- MnTi₃C₂As₂ (P3m1, trigonal), boron on the carbon site (B_C) (next to 3 Mn and 3 Ti), sublattice concentration 1/8: HSE06 (remark: doubtful: it includes the strain energy of another functional's geometry) substitution energy 0.18 eV
- NaH₂S₂O₄ (C2, monoclinic), selenium on the sulfur site (Se_S) (2-fold site), sublattice concentration 1/8: HSE06 theoretical largest eigenvalue gap in the neighborhood of the Fermi level 4.730 eV, theoretical HOMO-LUMO gap 4.730 eV
- Sr₂Au₄CuSi₃ (P-4m2, tetragonal), silver on the gold site (Ag_Au) (site 2 of 3), sublattice concentration 1/12: r²SCAN DOS within ~0.4 eV of E_F 0.329 states/eV per atom
- La₄SnSbSe₂ (P2/m, monoclinic), neutral antisite tin on the selenium sublattice (Sn_Se) (site 2 of 2), supercell size: 32 atoms, reference: pure elements: r²SCAN+D3(BJ) (remark: doubtful: it includes the strain energy of another functional's geometry) defect formation energy 2.85 eV
- Ba6IrPtAu2 (R3), neutral Pt interstitial, 30-atom cell, from the pure elements: r²SCAN defect formation energy -1.28 eV
- BaMg4Pd (Pmma), neutral Mg-on-Pd antisite, 24-atom cell: r²SCAN+SOC DOS within ~0.4 eV of E_F 0.588 states/eV per atom
- As₂Se₃ (P-3m1, trigonal), 2D sheet, N = 3 layers: HISS IP 5.67 eV
- VSiSb (P4/nmm, tetragonal), zirconium on the vanadium site (Zr_V), sublattice concentration 1/8: PBEsol DOS within ~0.4 eV of E_F 0.336 states/eV per atom
- Sr₄Se₃Te (I4/mmm, tetragonal): LDA (remark: doubtful: it includes the strain energy of another functional's geometry) enthalpy of formation -1.99 eV atom⁻¹
- Y3Co2, (0001) film, about 12 Å thick, with Dy for the outermost Y: PBEsol DOS within ~0.2 eV of E_F 2.112 states/eV per atom, spin polarization ratio near the Fermi energy -69.25 %, highest spin magnetic moment among all atomic sites 4.644 μB
- 6H-ZnS (P6₃mc, hexagonal), neutral zinc vacancy (V_Zn) (site 1 of 3), 36-atom supercell, Zn-rich conditions: SevenNet-l3i5 (machine-learned potential) defect formation energy 3.87 eV
- ZnAl₂Se₄ (I4₁/amd, tetragonal), tellurium on the selenium site (Te_Se), sublattice concentration 1/32: r²SCAN0 theoretical largest eigenvalue gap in the neighborhood of the Fermi level 3.193 eV, theoretical HOMO-LUMO gap 3.193 eV; vs experimental value: ZnAl2Se4 (I-4): band gap 3.52 eV (at 13 K, by optical spectroscopy, on a single crystal)
- TiRhCu₄ (F-43m, cubic): PBEsol DOS within ~0.4 eV of E_F 0.644 states/eV per atom
- AlIn₃N₄ (Pm-3m, cubic): SevenNet-0 (machine-learned potential) average volume per atom 12.2 Å³/atom
- Ba₂OHI (C2/m, monoclinic): MACE-MPA-0 (machine-learned potential) enthalpy of formation -1.88 eV atom⁻¹
- Ag₂TeI₄ (I4/m, tetragonal), (101) slab, slab thickness = 11.0 Å: HSE06 nearest-neighbor distance averaged over all atoms 2.823 Å, distance between the top and bottom atomic planes of the slab 9.561 Å, minimum distance between any two atoms 2.744 Å
- Ga₆NP₅ (C222, orthorhombic), neutral interstitial oxygen (Oᵢ), 24-atom supercell: SCAN+rVV10 theoretical largest eigenvalue gap in the neighborhood of the Fermi level 1.153 eV, theoretical HOMO-LUMO gap 1.153 eV
- TaRu₂Ge (I4/mmm, tetragonal), (100) slab, slab thickness = 6.2 Å: r²SCAN+SOC surface energy 2.43 J/m2
- RuAl2 (Fddd), (100) surface, 5.9 Å film: r²SCAN surface energy 2.56 J/m2
- Au₂Sb (P6₃/mmc, hexagonal), (11-20) slab, slab thickness = 8.3 Å: MS-PBEl (remark: doubtful) DOS within ~0.2 eV of E_F 0.488 states/eV per atom
- BaCa₃Zn₂N₂Sb₂ (Pm, monoclinic): PBEsol enthalpy of formation -0.80 eV atom⁻¹
- Ti2WGe2 (P4/mbm), (100) surface, 13.2 Å film: r²SCAN+SOC DOS within ~0.2 eV of E_F 0.577 states/eV per atom
- RuCu₃Al₈ (Pm-3m, cubic), palladium on the copper site (Pd_Cu), sublattice concentration 1/6: optB88-vdW substitution energy -1.20 eV
- CsAuSe₂S (C2/c, monoclinic), (001) slab, slab thickness = 14.1 Å: optB88-vdW (remark: doubtful: it includes the strain energy of another functional's geometry) surface energy 0.22 J/m2
- ZrMoSi (Pnma), (001) surface, 16.3 Å film: optB88-vdW DOS within ~0.2 eV of E_F 0.570 states/eV per atom
- PdAuIn₂ (P4/mmm, tetragonal): r²SCAN+SOC (remark: doubtful: it includes the strain energy of another functional's geometry) enthalpy of formation -0.33 eV atom⁻¹
- NbNiTe₅ (Cmcm, orthorhombic), 2D sheet, 1L: HSEsol (remark: doubtful) work function 5.01 eV
- BaSrCuGe (R3m, rhombohedral): HSE06 DOS within ~0.2 eV of E_F 0.558 states/eV per atom, Fermi-surface average of v_F 3.650 10⁵ m/s
- TiPt2S5Se (P3m1), Sb substituting for Se, 1 in 4: r²SCAN+D3(BJ)-ATM+SOC substitution energy 1.92 eV
- Yb₂SnGe₂ (P4/mbm, tetragonal), aluminum on the germanium site (Al_Ge), sublattice concentration 1/12: SevenNet-l3i5 (machine-learned potential) substitution energy 0.65 eV
- CuCr2Se4 (I41/amd), Bi substituting for Cu, 1 in 4: LDA DOS within ~0.4 eV of E_F 0.312 states/eV per atom, spin polarization ratio near the Fermi energy 76.52 %, total magnetization of the cell 22.04 μB, highest spin magnetic moment among all atomic sites 3.183 μB
- FePt4Ni4 (I4/mmm), (100) surface, 7.8 Å film: WC work function 4.73 eV